DFT results

Compound	Symmetry	System	Theory	Remark	Result	experiment
HfMnPb$_{2}$Si$_{2}$	C2/m, No. 12	-	SCAN	-	net spin moment 0.6 μB per atom	-
HfO2	P42/nmc	+1.5% biaxial strain in the (001) plane	AM05	doubtful	hole effective mass (harmonic mean over directions) 1.633 m_0	-
WSnTe$_{4}$	P3m1, No. 156	-	rVV10	-	formation energy per atom 0.2 eV atom⁻¹	-
beta-NaFeO2-type lithium indium selenide	-	-3% biaxial strain in the (010) plane, other dimensions held	DFT-PBEsol	-	mean nearest-neighbor separation 2.480 Å; shortest In–neighbor distance in the first coordination shell 2.563 Å; distance from In to its farthest first-shell neighbor 2.570 Å	-
GeBiGaS$_{4}$	I-4m2, No. 119	-	DFT (LDA)	-	density of states within about 0.2 eV of the Fermi energy 0.182 states/eV per atom	-
HfCoGe$_{2}$Si$_{2}$	R3m, No. 160	-	MACE-MPA-0 (machine-learned potential)	-	mean atomic volume 16 Å3/atom	-
Sr$_{2}$ZrPbO$_{6}$	Pmm2, No. 25	-	HSE06@PBE	-	calculated bandgap 2.3 eV	-
ScRh6C2S2	Pm	+1% biaxial strain in the (100) plane	TPSS	-	calculated bandgap 0.0 eV	-
TaNb3C4	C2/m	on the lattice of TaNb3N4	DFT-PBE	-	density of states within about 0.2 eV of the Fermi energy 0.343 states/eV per atom	-
B3NPAs	Cm	-	MACE-MPA-0 (machine-learned potential)	-	mean atomic volume 11 Å3/atom	-
pyrite-type iridium diselenide	-	-	DFT (LDA)	-	mean atomic volume 18 Å3/atom	IrSe2 (Pnma): volume 19.35 Å³/atom (diffraction)
NbW$_{3}$Se$_{8}$	P-6m2, No. 187	-	rev-vdW-DF2	-	mean atomic volume 21 Å3/atom	-
MoO2	-	sheet	HSE06@PBE	-	conduction band minimum below the vacuum level 5.3 eV	-
Al$_{4}$P$_{2}$AsSb	Pmm2, No. 25	-3% biaxial strain in the (010) plane, other dimensions held	DFT-PBEsol	-	E(ε) − E(0) 24.49 meV per atom; direction-averaged in-plane stress σ$_{ip}$ (positive for tension) -5.914 GPa	-
Ag$_{6}$MnO$_{5}$	Cmcm, No. 63	-	DFT (r2SCAN)	-	largest local spin magnetic moment μ$_{spin}$ 3.640 Bohr magnetons	-
Ta$_{2}$NbN$_{3}$	Imm2, No. 44	Imm2 order with 50% unlike pairs	PET-OMAD-S (machine-learned potential)	-	mean atomic volume 11 Å3/atom	-